Calculated properties

orthorhombic Mn₃Pd₁₁ (Cmmm) was studied in PBE, where its volume equals 15.1 Å³ per atom. Within r²SCAN, tetragonal CeNi₂Si₂ (I4/mmm) is found to have a volume of 15.4 Å³ per atom. Experiment gives it a volume of 15.60 Å³/atom (diffraction). Ra2Cu3O4Br2 (I4/mmm) was studied in r²SCAN, where its density equals 5.91 g/cm³, its energy above competing phases equals 2 meV/atom, its cohesive energy equals 4.20 eV/atom and its states at Fermi level equals 0.15 per eV per atom. Within r2SCAN+D4, orthorhombic GaH₂(BH₄) (Cmcm) is found to have a volume of 11.7 Å³ per atom. Within r²SCAN, monoclinic Pa₂VO₆ (C2/c) is found to have a theoretical band gap of 0.13 eV. Within r²SCAN, rhombohedral MgBe₄SiP₂ (R3̄m) is found to have a density of 2.30 g/cm³, an energy above competing phases of 105 meV/atom and a cohesive energy of 3.80 eV/atom. tetragonal Li₂Ti₂O₅ (P4/nmm) was studied in HSE06, where its theoretical band gap equals 5.17 eV. Within PBEsol+U+V, monoclinic Cs₇V₂I₅Br₆ (C2/m) (element: V) is found to have a mean U by linear response of 4.96 eV, a mean V to the ligands by linear response of 0.05 eV and a d share of the valence-band top by PBEsol+U+V of 0.0 %.